{"compound": "tetragonal SrCaZr₂O₆", "space_group": "P4/mmm, tetragonal", "method": "GGA-PBE", "remark": "doubtful", "hole effective mass (harmonic mean over directions) [m_0]": 1.285}
{"compound": "SnGeO4", "space_group": "Cmmm", "system": "+2% biaxial strain in the (001) plane, other dimensions held", "method": "HSE06@PBE", "computed band gap [eV]": 2.0}
{"compound": "epsilon-TaN", "space_group": "P6̄2m, hexagonal", "method": "GGA-PBEsol", "mean atomic volume [Å^3/atom]": 11, "expt.": "volume = 11.34 Å³/atom (diffraction)"}
{"compound": "tetrarooseveltite (BiAsO₄)", "system": "(001) plane strained biaxially by -1%", "method": "GGA-PBE", "hole effective mass (harmonic mean over directions) [m_0]": 1.066, "strain energy per atom [meV/atom]": 1.966, "average in-plane stress (tensile positive) [GPa]": -2.325}
{"compound": "orthorhombic TiTaNbN₃", "space_group": "Pmm2, orthorhombic", "method": "TPSS", "remark": "doubtful: it includes the strain energy of another functional's geometry", "E_form [eV/atom]": -1.3}
{"compound": "NaFeO2", "space_group": "P41212", "method": "PBE+U", "magnetic moment per atom [μB per atom]": 0.0, "expt.": "NaFeO2 (R-3m): saturation moment per atom = 1.25 μB (in a saturating field, pulsed-field magnetization to 25 T)"}
{"compound": "trigonal HfTa₂O₆", "space_group": "P3̄m1, trigonal", "method": "r2SCAN meta-GGA", "near-Fermi-level density of states (DOS, window half-width ≈ 0.2 eV) [states/eV per atom]": 0.266}
{"compound": "Li2NbBiO6", "space_group": "R3", "method": "GGA-PBEsol", "remark": "doubtful", "hole effective mass (harmonic mean over directions) [m_0]": 2.495}
{"compound": "SnBi2Se4", "space_group": "Cmme", "method": "GGA-PBEsol", "density [g cm⁻³]": 7.105, "⟨d_NN⟩ [Å]": 2.905, "lattice constant a [Å]": 8.304, "cell length b [Å]": 11.59, "unit-cell parameter c [Å]": 8.278}
{"compound": "51R-SiC", "system": "(0001) plane strained biaxially by +3%", "method": "GGA-PBE", "mean atomic volume [Å^3/atom]": 11, "expt.": "unstrained SiC (51-layer polytype, R3m): volume = 10.34 Å³/atom (diffraction)"}
{"compound": "orthorhombic Sr₄FeMoO₈", "space_group": "Cmmm, orthorhombic", "method": "PBE+U", "mean atomic volume [Å^3/atom]": 14}
{"compound": "monoclinic Mg₃In₂GeO₈", "space_group": "Cm, monoclinic", "method": "DFT-LDA", "remark": "doubtful", "hole effective mass (harmonic mean over directions) [m_0]": 4.157}